Computed values

Crystal	Space group	System	Theory	Calculated smallest direct gap [eV]	experiment
ordered AlSe$_{0.5}$S$_{0.5}$	R3m, No. 160	-	HSE06@PBE	3.166	-
ordered In$_{0.5}$Al$_{0.5}$N	P3m1, No. 156	under biaxial strain of +1.6% in the (0001) plane	HSE06@PBE	2.059	In0.5Al0.5N (alloy, wurtzite, P63mc): optical gap 2.56 eV (film, sputtered on sapphire, degenerate n-type 10^20-10^21 cm-3, Burstein-Moss shifted)
ordered Si$_{0.5}$Sn$_{0.5}$	P3m1, No. 156	-	HSE06	1.159	-
B2NP	P-4m2	+4.5% uniaxial strain along [001]	GFN1-xTB (tight binding)	2.956	-
CCaN$_2$	R-3m, No. 166	+4.5% strain along the [0001] axis, no transverse cell relaxation	GGA-PBEsol	3.922	-
GeMg$_2$O$_4$	Fd-3m, No. 227	-	LDA	3.232	GeMg2O4 (spinel, Fd-3m): optical gap 5.1 eV (film, spectroscopic ellipsometry)
HgTe	F-43m	at 8 GPa	PBEsol0	0.989	HgTe (F-43m) at ambient pressure: band gap 0 eV (a semimetal, at an unstated temperature)
half-Heusler NiSnTi	-	-	PBEsol0	2.256	-